Calculated properties

Formula & Symmetry & System & Method & Atomic volume [Å3/atom] & measured \\
\hline
monoclinic WO₃ & P2₁/c, monoclinic & - & r²SCAN & 13 & volume 13.22 Å³/atom (diffraction) \\
SiO(SO3) & Pnma & - & r2SCAN+rVV10 & 14 & - \\
monoclinic RuP₄ & C2/c, monoclinic & - & r²SCAN & 16 & RuP4 (P-1): volume 15.44 Å³/atom (diffraction) \\
rhombohedral ordered Sr₀.₅Ca₀.₅O & R-3m, rhombohedral & - & r²SCAN & 15 & - \\
La4Be5B11O27F & P1 & - & r2SCAN+rVV10 & 8 & - \\
tetragonal SnInCd₂ & P4/mmm, tetragonal & - & r²SCAN & 24 & - \\
hexagonal Pt₂Ir & P6₃/mmc, hexagonal & - & r²SCAN & 15 & - \\
monoclinic Al₃CuRb₂Te₆ & C2/c, monoclinic & - & r2SCANh & 34 & - \\
rhombohedral GaSiTe & R-3m, rhombohedral & - & r2SCAN+rVV10 & 27 & - \\
cubic SnPd₂Tm & Fm-3m, cubic & - & r²SCAN & 19 & volume 19.14 Å³/atom (diffraction) \\
K6PdH2 & P-3m1 & - & r2SCAN+rVV10 & 47 & - \\
tetragonal BiCa₂O & I4/mcm, tetragonal & - & rev-vdW-DF2 & 25 & - \\
hexagonal TiMg₂B₆ & P6/mmm, hexagonal & - & r²SCAN & 9 & - \\
c-BN & - & - & HSE06 & 6 & volume 5.91 Å³/atom (diffraction) \\
monoclinic Ge₂Te₃ & C2, monoclinic & treated as non-magnetic & r2SCAN+rVV10 & 34 & - \\
tetragonal HfSc₄N₅ & I4/m, tetragonal & - & PBEsol & 11 & - \\
tetragonal ReSi₂ & I4/mmm, tetragonal & - & PBEsol & 13 & volume 12.58 Å³/atom (diffraction) \\
trigonal Sn₂Mg₂Ca & P-3m1, trigonal & - & r2SCAN+rVV10 & 28 & - \\
trigonal CsSbP₂S₆ & P3, trigonal & - & r2SCAN+rVV10 & 31 & - \\
hexagonal Hg₇Na & P-6m2, hexagonal & - & r²SCAN & 26 & - \\
orthorhombic SnCa₂O₄ & Pmc2₁, orthorhombic & - & r²SCAN & 13 & SnCa2O4 (Pbam): volume 13.02 Å³/atom (diffraction) \\
trigonal ZnCa₄Si₇ & P3m1, trigonal & - & r²SCAN & 21 & - \\
AlBP2 & I-42d & - & HSE06 & 16 & - \\
monoclinic Ga₂SrP₂ & P2/m, monoclinic & - & r²SCAN & 22 & - \\